According to DFT (PBEsol), Hg at the Al position (Hg_{Al}) in ScAlTa₂O₈ (space group P2/m) (1-in-4 replacement) has a calculated widest gap in the density of states around E_F of 1.997 eV and a calculated HOMO-LUMO gap of 0.257 eV.
According to r2SCAN0, a neutral Mg vacancy in MgAg2SiS4 (space group I-42m) (32-atom cell) (remark: doubtful: the moment doesn't fit the electron count, so bands are partly filled on this k-mesh) has a calculated widest gap in the density of states around E_F of 2.339 eV, a calculated HOMO-LUMO gap of 0.000 eV, a total magnetic moment per cell of 1.5 μ_B and a maximum site-projected spin moment of 0.118 μ_B.
At the hybrid DFT (HSE06) level, vanadium at the Ta position in double perovskite Sr₂AlTaO₆ (space group Fm3̄m) (1-in-4 replacement) (remark: doubtful) shows a calculated widest gap in the density of states around E_F of 3.108 eV.
At the PBE0+SOC level, AgCuAl₂Te₄ (space group I4̄) shows a calculated widest gap in the density of states around E_F of 2.525 eV and a calculated HOMO-LUMO gap of 2.525 eV.
At the HISS level, As substituting for Te (6-fold site) in BaCaMnTe3 (space group Cmcm) (1 in 18) (remark: not the ground state) shows a calculated widest gap in the density of states around E_F of 1.895 eV, a total magnetic moment per cell of 29 μ_B and a maximum site-projected spin moment of 4.605 μ_B.
According to hybrid DFT (HSE06), a neutral Cs interstitial in Cs2BiCl5 (space group I4mm) (32-atom cell) has a calculated widest gap in the density of states around E_F of 2.578 eV, a calculated HOMO-LUMO gap of 1.552 eV, a total magnetic moment per cell of 1 μ_B and a maximum site-projected spin moment of 0.390 μ_B.
At the DFT-LDA level, a neutral Se vacancy (site 3 of 3) in In4Ga2Te3Se3 (space group P3m1) (36-atom cell) shows a calculated widest gap in the density of states around E_F of 0.223 eV and a calculated HOMO-LUMO gap of 0.223 eV.
At the hybrid DFT (HSE06) level, Cs at the Rb position (Cs_{Rb}) in RbNaTa₂O₆ (space group P4/mmm) (1-in-4 replacement) shows a calculated widest gap in the density of states around E_F of 3.488 eV and a calculated HOMO-LUMO gap of 3.488 eV.
At the HISS level, Gd substituting for Ti in Ruddlesden-Popper Sr2TiO4 (space group I4/mmm) (1 in 5) shows a calculated widest gap in the density of states around E_F of 2.746 eV, a calculated HOMO-LUMO gap of 1.917 eV, a total magnetic moment per cell of 6 μ_B and a maximum site-projected spin moment of 6.656 μ_B. Measurements on undoped Sr2TiO4 (Ruddlesden-Popper n=1 layered perovskite, tetragonal, I4/mmm) find a band gap of 3.33 eV (powder, UV-Vis diffuse reflectance).
At the mBJ level, Sb at the Bi position (Sb_{Bi}) in Bi₂Si₃O₉ (space group P6₃/m) (1-in-4 replacement) shows a calculated widest gap in the density of states around E_F of 5.185 eV and a calculated HOMO-LUMO gap of 5.185 eV.
At the hybrid DFT (HSE06) level, Ga₃AlN₂P₂ (space group Amm2) shows a calculated widest gap in the density of states around E_F of 0.393 eV and a calculated HOMO-LUMO gap of 0.393 eV.
At the DSH level, Cd substituting for Mg in Mg2C (space group Fm-3m) (1 in 32) shows a calculated widest gap in the density of states around E_F of 1.606 eV and a calculated HOMO-LUMO gap of 1.606 eV.